First-principles data

compound  space group  case  expt.  method  remark  cell volume per atom [A^3/atom]
B2 TiRu  -  -  volume 14.47 Å³/atom (diffraction)  r²SCAN  -  14
Sc2Te3  Fddd  at 1.5 GPa  Sc2Te3 (Fddd) at ambient pressure: volume 29.41 Å³/atom (298 K, diffraction)  GGA-PBEsol  -  28
C4H9PO4Se  Pc, #7  -  -  r²SCAN+rVV10  -  11
MgLi2SiS4  I-42m  -  -  GGA-PBEsol  -  20
3R-MoSe2  -  -1% strain applied along the [0001] axis  -  GFN1-xTB (tight binding)  doubtful: it relaxed to a cell whose proportions differ from the given one's by over 8%  20
SrAg2S2  I41/amd, #141  -  -  r²SCAN  -  24
ordered W1.5Mo1.5Pt  P-4m2, #115  +1.2% equibiaxial strain in (001)  -  EAM (force field)  -  17
Mn2AgSnS4  I-4, #82  -  -  MACE-MPA-0 (machine-learned potential)  -  24
ordered PbS0.25Te0.75  P4/mmm, #123  -  -  HSE  -  33
Pb2LaBiO6  C2/m  -  -  SevenNet-0 (machine-learned potential)  -  17
Y2Pt3Pd3  Pmmm, #47  +2% equibiaxial strain in (001)  -  SevenNet-0 (machine-learned potential)  -  18
Na2TlPTe4  I-42m, #121  -  -  SevenNet-l3i5 (machine-learned potential)  doubtful: it relaxed to a cell whose proportions differ from the given one's by over 8%  34